{"compound": "C11b Hf2Cu", "method": "r2SCAN meta-GGA", "energy of formation [eV/atom]": -0.16}
{"compound": "cubic SrF2", "space_group": "Fm-3m", "experimental value": "formation enthalpy -1216.3 kJ/mol (298 K)", "method": "MS2", "energy of formation [eV/atom]": -3.92}
{"compound": "rhombohedral Na3Li(SO4)2·6H2O", "space_group": "R3c", "method": "DFT (PBE)", "energy of formation [eV/atom]": -1.38}
{"compound": "monoclinic Ag2In2GeSe6", "space_group": "Cc", "method": "vdW-DF3-opt2", "energy of formation [eV/atom]": -0.32}
{"compound": "orthorhombic CsCdAuS2", "space_group": "Cmme", "method": "r2SCAN+D4", "energy of formation [eV/atom]": -0.87}
{"compound": "TmPt3", "space_group": "Pm-3m", "experimental value": "formation enthalpy -364 kJ/mol (give or take 0.022, by direct synthesis calorimetry)", "method": "DFT (PBEsol)", "energy of formation [eV/atom]": -1.08}
{"compound": "tetragonal V5Ge3", "space_group": "I4/mcm", "experimental value": "formation enthalpy -331.8 kJ/mol (tetragonal, 298 K)", "method": "r2SCAN-L", "energy of formation [eV/atom]": -0.34}
{"compound": "monoclinic Sn2P2Se6", "space_group": "P21/c", "method": "AM05", "energy of formation [eV/atom]": -0.26}
{"compound": "Ta4AlC3 MAX phase", "method": "RPBE", "energy of formation [eV/atom]": -0.48}
{"compound": "CsCl-type TiRu", "experimental value": "formation enthalpy -154 kJ/mol, or -0.7981 eV/atom (calorimetry)", "method": "DFT (PBE)", "energy of formation [eV/atom]": -0.75}
{"compound": "wurtzite-stannite Cu2CdGeS4", "space_group": "Pmn21", "method": "MS2", "energy of formation [eV/atom]": -0.38}
{"compound": "tongbaite (Cr3C2)", "system": "at the r²SCAN equilibrium geometry", "experimental value": "formation enthalpy -87.8 kJ/mol (orthorhombic, 298 K)", "method": "RPA", "energy of formation [eV/atom]": -0.11}